DFT results

Formula	Space group	System	Theory	Work function Φ [eV]	measured
AgSr2O4(001)	I4/mmm	18.7 Å thick film	DFT (PBE)	4.1	-
bcc Fe	Im-3m	(001) surface, 21.3 Å film	PBE+rVV10L	4.0	work function 4.67 eV ((001) face)